- 1T-VSe2: vdW-DF3-opt2 G_iso 30.1 GPa, orientation-averaged Young's modulus 73.4 GPa, Poisson's ratio of a randomly oriented polycrystal 0.219, elastic modulus C11 132 GPa, elastic modulus C12 22.3 GPa, elastic modulus C13 21.2 GPa
- C40 CrSi2: PBE+D3 volume 11 Å³ per atom; vs measured: volume = 12.02 Å³/atom (diffraction)
- Co2SiO4 in Pnma, no. 62: HSE06 elastic modulus C33 302 GPa, elastic modulus C44 66.5 GPa, elastic modulus C66 51.3 GPa
- cubic GaAs: BLYP longitudinal sound velocity 4.57 km/s, transverse sound velocity vt 2.80 km/s, Debye temperature 313 K; vs measured: longitudinal speed of sound = 5.24 km/s, transverse speed of sound = 3.35 km/s (single crystal, 300 K, piezoelectrically active shear mode), Debye temperature = 344 K (0 K)
- EuCdGeS4 in Ama2, no. 40: PBE0 calculated energy gap 3.0 eV; vs measured: band gap = 2.5 eV
- L21 Cu2MnAl: rVV10 μ_spin(Mn) 3.29 μB; vs measured: ordered moment = 4 μB (Heusler, for Mn)
- FeTe2O5Br in P21/c, no. 14: r²SCAN+D4 formation energy -1.2 eV per atom
- spinel Sn3N4: PBE+D3 unit-cell parameter a 9.074 angstrom; vs measured: a = 9.037 Å (γ, spinel)
- cubic vacancy-ordered double perovskite Rb2TeI6, geometry from r2SCAN plus rVV10 nonlocal correlation: PBE0 calculated minimum direct energy gap 2.71 eV
- L12 Mn3Ir in Pm-3m, no. 221: PBE volume 13 Å³ per atom
- rock-salt TmTe in Fm-3m, 4f electrons in the valence: PBEsol+U calculated energy gap 0.2 eV; vs measured: band gap = 0.3 eV (rocksalt)
- SrTa2O6 in Pnma: BLYP volume 14 Å³ per atom; vs measured: volume = 13.12 Å³/atom (diffraction)
- zinc-blende InSb: PBE0 calculated energy gap 0.8 eV; vs measured: band gap = 0.18 eV (cubic, 300 K)
- spinel Ag2MoO4: SCAN unit-cell parameter a 9.274 angstrom; vs measured: a = 9.28 Å (H1_1 (spinel type), diffraction)
- orthorhombic Sb2Se3: MS2 volume 28 Å³ per atom; vs measured: volume = 26.92 Å³/atom (diffraction)
- Rh2Si in Pnma, no. 62: r2SCAN unit-cell parameter a 5.470 angstrom, b lattice parameter 3.925 angstrom, lattice parameter c 7.361 angstrom; vs measured: a = 5.41, b = 3.93, c = 7.38 Å (X-ray diffraction, on the paper's own axes)